Calculated properties

Crystal; Space group; System; Functional; Atomic volume [Å³ per atom]; lab value
Ca₂Pb₂Sb₂Se; I4/mmm; -; DFT-PBEsol; 32.6; -
Nb₂Pb₃O₈; R3̄m; -; DFT (r2SCAN); 16.2; -
SnAl₄GeTe₂; I4̄; -2.4% uniaxial strain along [110]; MACE-MPA-0 (machine-learned potential); 28.7; -
TaGa₂SbO₈; Cmmm; at 9 GPa; DFT-PBEsol; 10.5; -
CrCu5; Cmmm; -; MACE-MPA-0 (machine-learned potential); 12.6; -
Co3RhNi2; P3m1; -; MACE-MPA-0 (machine-learned potential); 11.7; -
Au2Cu; Cmcm; +1% biaxial strain in the (001) plane; DFT-PBEsol; 15.3; -
BAsH₅Br; Cmc2₁; -; rev-vdW-DF2; 14.7; -
Na₂K₂PoS; P4/nmm; -; PET-MAD-S 1.6+D3(BJ) (machine-learned potential); 30.0; -
Au₄Ca₃Sr; P3m1; -; DFT (r2SCAN); 30.6; -
Al₈Hg; I4/mmm; -; SG4; 16.8; -
CdMg3S3Se; Pmm2; -; DFT-PBEsol; 23.9; -
HgPdCs₂Br₆; I4/mmm; -1% uniaxial strain along [100]; hybrid DFT (HSE06); 36.5; -
Nb₄SiC₃ MAX phase; -; -; PET-OMAD-S (machine-learned potential); 12.4; -
scheelite-type scandium vanadate; I4₁/a; -2.4% uniaxial strain along [110]; DFT-PBEsol; 10.2; unstrained ScVO4 (I41/amd): volume 11.79 Å³/atom (296 K, diffraction)
La3Al15Zr5O37; Cc; -; hybrid DFT (HSE06); 11.1; -